Computed values

[r²SCAN] MgMn2F6 (R-3), (0001) surface, 15.2 Å film (remark: doubtful: the cell's symmetry or starting geometry may have kept it from a lower structure): calculated energy gap = 2.70 eV
[GGA-PBEsol] Ga3AlPSb3 (P3m1, No. 156): calculated energy gap = 0.00 eV
[HSEsol+SOC] indium(I) selenide (In2Se) (P6_3/mmc, No. 194), (0001) surface plane, 16.9 Å slab: calculated energy gap = 0.00 eV
[HISS] IrAsTe, film with its surfaces parallel to the (010) planes, ≈12 Å thick, Te → S substitution at the outermost Te sites: calculated energy gap = 1.80 eV
[HISS] barium hafnium sulfide (BaHfS3) (Cmcm, No. 63): calculated energy gap = 1.58 eV
[HSEsol] zirconium cobalt germanide ZrCoGe (Pnma, No. 62), (100) surface plane, 13.0 Å slab: calculated energy gap = 0.00 eV
[HSE] niobium carbide (NbC) (P-6m2, No. 187): calculated energy gap = 0.00 eV; vs expt.: NbC (Fm-3m): band gap 0 eV (a metal, no gap)
[GGA-PBEsol] YAlSi2 (P-3m1), (10-11) surface, 6.7 Å film: calculated energy gap = 0.00 eV
[HSE] lanthanum zirconium arsenide LaZrAs (P4/nmm, No. 129), (100) surface plane, 10.4 Å slab: calculated energy gap = 0.00 eV
[vdW-DF-cx] barium calcium palladium oxide Ba3CaPd2O6 (C2, No. 5): calculated energy gap = 0.43 eV
[r²SCAN] manganese platinum sulfide Mn3PtS8 (R-3m, No. 166), two-dimensional crystal, 1-layer: calculated energy gap = 0.81 eV
[HSE] cobalt palladium antimonide CoPd2Sb8 (P-1, No. 2): calculated energy gap = 0.00 eV
[HSE] Sr3Pt (P6322): calculated energy gap = 0.00 eV
[HSE] ordered PbS0.75Se0.25 (010) surface (P2_1/m, No. 11), 8.4 Å slab: calculated energy gap = 1.95 eV
[HSEsol] hafnium copper germanide Hf2CuGe (P2_1/m, No. 11), (100) surface plane, 9.9 Å slab: calculated energy gap = 0.00 eV
[HISS] barium yttrium nickel oxide BaY2NiO5 (Immm, No. 71), (100) surface plane, 3.7 Å slab (remark: not the ground state): calculated energy gap = 4.13 eV; vs expt.: bulk BaY2NiO5 (Immm): band gap 2.3 eV (photoemission and inverse photoemission)